DFT results

Calculations on NbCoNiAl (F-43m) with TM yield a net moment of 0.3 μB/atom. With GGA-PBEsol, we obtain for CsRbH2Cl4 (I422) a volume of 28 Å³/atom. Calculations on Zr8N3O2 (C2/m) with SevenNet-l3i5 (machine-learned potential) (remark: without LO-TO splitting) yield a top optical phonon of 555 cm-1. With SevenNet-0 (machine-learned potential), we obtain for BaCa2La3Ge3Sn3 (C2) a shear modulus (Hill average) of 14.23 GPa, a Young's modulus (Hill average) of 38.49 GPa, a highest zone-centre vibration of the computed cell of 140.0 cm⁻¹, an energy of mixing from CaLaGeSn and BaLaGeSn in the Amm2 structure of 7.973 meV/atom, a Poisson's ratio (Hill average) of 0.352 and a longitudinal speed of sound in a polycrystal of 3.370 km/s. With r²SCAN, we obtain for Al substituting for As in a sheet of SnAsTe3 (1 in 7) a substitution energy of -1.3 eV. With GGA-PBEsol, we obtain for the (110) facet of RhCo (I4_1/amd) (10.2 Å film) a surface energy of 2.8 J/m2. With GGA-PBEsol, we obtain for Pt3Te2 (R32) (remark: without LO-TO splitting) a top optical phonon of 187 cm-1. Calculations on the (111) facet of Sc6Al2O (Fm-3m) (15.2 Å film) with r²SCAN+rVV10 yield a surface energy of 1.6 J/m2. With HSE, we obtain for a neutral Au vacancy (VAu) in Sr2AuIn3 (Cm) (24-atom cell, from the pure elements) (remark: doubtful: it includes the strain energy of another functional's geometry) a defect formation energy of 1.7 eV. With HSE06+D3(BJ), we obtain for a nanosheet of V2Sn3S10 (C2/m) (2 layers) (remark: doubtful: the cells may be in different spin or electronic states, so their differences needn't come from the stated change) an ionization energy of 6.7 eV. With r²SCAN, we obtain for Ca4In8O15N (P1) a largest spin moment on one atom of 0.522 μB. Calculations on the (100) facet of SrCuIn3 (I4mm) (6.7 Å film) with GGA-PBEsol yield a work function of 3.8 eV. Calculations on substitutional Co on the Pd site (CoPd) in PdZn7 (Fm-3m) (1 in 4) with HSE (remark: doubtful) yield a density of states within about 0.4 eV of the Fermi level of 0.187 states/eV per atom. Calculations on substitutional Se on the Cl site (SeCl) in KClF2 (R-3m) (1 in 8) with AM05 (remark: doubtful: it includes the strain energy of another functional's geometry) yield a substitution energy of 0.9 eV. With GGA-PBEsol, we obtain for the (100) facet of TiAu4 (I4/m) (12.9 Å film) a density of states within about 0.2 eV of the Fermi level of 0.534 states/eV per atom. Calculations on substitutional S on the Te site (STe) (site 2 of 2) in ScTe (P6_3/mmc) (25% S) with optB88-vdW (remark: doubtful: the average over energy may be far from the value at the Fermi level itself, and can even change the other way) yield a density of states within about 0.4 eV of the Fermi level of 0.757 states/eV per atom. With MACE-MPA-0 (machine-learned potential), we obtain for a nanosheet of NbTe2 (P6_3/mmc) (1 layer) (remark: doubtful: it includes the strain energy of another functional's geometry) an energy of formation of -0.5 eV/atom. With r²SCAN, we obtain for CaMgTe2O8 (P-3m1) a volume of 15 Å³/atom. Calculations on Hf4NiGe4 (C2/m) with r²SCAN yield a volume of 17 Å³/atom. With GGA-PBEsol, we obtain for the (010) facet of ordered In0.2Ga0.8As (Cm) (4.1 Å film) an ionization energy of 5.2 eV. With LDA, we obtain for the (110) facet of CaZrIr2 (P4/mmm) (4.5 Å film) a work function of 3.4 eV. With MACE-MPA-0 (machine-learned potential), we obtain for wolframite-type MgMoO4 a volume of 11 Å³/atom. When MgMoO4 (C2/m) is measured, the volume is 13.23 Å³/atom (293 K, diffraction). Calculations on the (100) facet of TaNiGe (Pnma) (12.4 Å film) with r²SCAN yield a work function of 4.9 eV. Calculations on a (110)-oriented film of ordered Mg0.5Zn0.5Te (about 11 Å thick, with Se for the outermost Te) with r²SCAN yield an ionization energy of 5.7 eV. With HSE, we obtain for the (110) facet of Co5Si (P4/mmm) (7.3 Å film) (remark: doubtful: the cells may be in different spin or electronic states, so their differences needn't come from the stated change) a net moment of 1.4 μB/atom. Calculations on the (001) facet of TiTa6W5 (Immm) (6.8 Å film) with HISS yield a density of states within about 0.2 eV of the Fermi level of 0.736 states/eV per atom. Calculations on Mg2ScPd (Cmcm) with r²SCAN yield a lattice constant a of 3.935 Å, a lattice constant b of 9.824 Å and a lattice constant c of 8.339 Å. With HISS, we obtain for CoNiPt2 (P-1) (remark: doubtful: it includes the strain energy of another functional's geometry) an energy of mixing from NiPt and CoPt in the C2/m structure of -3.773 meV/atom. With vdW-DF3-opt2, we obtain for La3Cu2Zn (P4/mmm) (remark: doubtful: it includes the strain energy of another functional's geometry) an energy of formation of -0.2 eV/atom. With HSE, we obtain for a neutral Pt vacancy (VPt) in SrPtH4 (Immm) (36-atom cell, from the pure elements) (remark: doubtful: it includes the strain energy of another functional's geometry) a defect formation energy of 3.6 eV. With rev-vdW-DF2, we obtain for substitutional Al on the Mo site (AlMo) in beta-MoB2 (1 in 8) a density of states within about 0.4 eV of the Fermi level of 0.236 states/eV per atom. With r²SCAN, we obtain for TiVO4 (P2_1/m) a net moment of 0.2 μB/atom.